## GaY (No. 63)
r2SCAN results
maximum magnetic moment on an individual atom: 0.10 μB
saturation magnetic polarisation J_s: 0.06 T
unsigned degree of spin polarisation at E_F: 42 %
energy change from FM to the most stable non-FM ordering: 11.2 meV per magnetic atom

## InTh (No. 63)
r2SCAN results
remark: the magnetic order is undecided
maximum magnetic moment on an individual atom: 0.12 μB
saturation magnetic polarisation J_s: 0.06 T
unsigned degree of spin polarisation at E_F: 32 %
energy change from FM to the most stable non-FM ordering: 3 meV per magnetic atom

## ScTiN (R-3m)
r2SCAN results
remark: the magnetic order is undecided
maximum magnetic moment on an individual atom: 0.09 μB
saturation magnetic polarisation J_s: 0.05 T
unsigned degree of spin polarisation at E_F: 11 %
energy change from FM to the most stable non-FM ordering: 0.0 meV per magnetic atom

## manganese chromate (MnCrO4) (No. 65)
r2SCAN results
maximum magnetic moment on an individual atom: 2.43 μB
saturation magnetic polarisation J_s: 0.00 T
unsigned degree of spin polarisation at E_F: 0.0 %
energy change from FM to the most stable non-FM ordering: -14 meV per magnetic atom
expt.: Mn0.5Cr0.5O2 (alloy, orthorhombically distorted rutile, CaCl2 type, Pnnm): saturation moment per atom = 0.107 μB

## AlHgO2 (No. 194)
r2SCAN results
remark: the magnetic order is undecided
maximum magnetic moment on an individual atom: 0.08 μB
saturation magnetic polarisation J_s: 0.06 T
unsigned degree of spin polarisation at E_F: 17 %
energy change from FM to the most stable non-FM ordering: 2 meV per magnetic atom

## CaNiC (P42/mmc)
r2SCAN results
maximum magnetic moment on an individual atom: 0.46 μB
saturation magnetic polarisation J_s: 0.00 T
energy change from FM to the most stable non-FM ordering: -13 meV per magnetic atom

## Lu3Y7In6 (P-62m)
r2SCAN results
maximum magnetic moment on an individual atom: 0.10 μB
saturation magnetic polarisation J_s: 0.02 T
unsigned degree of spin polarisation at E_F: 12 %
energy change from FM to the most stable non-FM ordering: 8 meV per magnetic atom

## Al2FeMn (No. 225)
PBE results
maximum magnetic moment on an individual atom: 2.25 μB
saturation magnetic polarisation J_s: 0.63 T
unsigned degree of spin polarisation at E_F: 85 %
energy change from FM to the most stable non-FM ordering: 13 meV per magnetic atom
expt.: Al2FeMn (alloy, Pm-3m): saturation moment per atom = 0.4725 μB (5 K, vibrating sample magnetometry)